DFT results

Within vdW-DF2, GaAl$_5$PAs$_5$ (space group #156) is found to have a theoretical band gap of 1.38 eV.
Within PBEsol, KAuSe$_2$ (space group #127) is found to have a volume of 27.1 Å³ per atom. In the lab, it shows a volume of 27.16 Å³/atom (diffraction).